Calculated properties

At the BKS (force field) level, SiO2 [No. 20] (+1.5% uniaxial strain parallel to [001]) shows a volume of 15.1 Å³/atom. Experiment gives unstrained SiO2 (C2221) a volume of 15.08 Å³/atom (diffraction).
According to r²SCAN+rVV10, V5Cu [Cmmm] has a density of states within about 0.2 eV of the Fermi level of 1.116 states/eV per atom.
According to r²SCAN+rVV10+SOC, Sn2HfS4Se2 [No. 8] has an energy of mixing from Sn3S4Se2 and Hf3S4Se2 in the Cm structure of 45.63 meV/atom.
At the DFT-PBEsol level, Ta2W4Ti [R-3m] shows a volume of 16.1 Å³/atom.